Simulation summary

LiLaTi2O6 in R3 was studied in HSE06 hybrid DFT, where its calculated energy band gap equals 4.21 eV. Ir2 Sn3 Te3 in R-3 (spin-restricted) was studied in r2SCAN+rVV10, where its calculated energy band gap equals 0.30 eV. Within HSE06 hybrid DFT, strontium diazide in R-3m is found to have a calculated energy band gap of 5.54 eV. Within r2SCAN+rVV10, ordered CuTe0.25S0.75 in R-3m is found to have a calculated energy band gap of 0.00 eV. Within G0W0 with spin-orbit coupling, Cl1 H1 Zn1 in P2_12_12_1 is found to have a calculated energy band gap of 7.00 eV. Experiment gives Rb2TeCl6 (Fm-3m) an optical gap of 2.38 eV (300 K, diffuse reflectance). vacancy-ordered double perovskite rubidium hexachlorotellurate(IV) was studied in evGW0, where its calculated energy band gap equals 4.51 eV. Within HSE06 hybrid DFT, Ba1 Li1 P1 in P4/nmm is found to have a calculated energy band gap of 0.80 eV. Within HSE06 hybrid DFT, PdICl in P21/c is found to have a calculated energy band gap of 1.78 eV.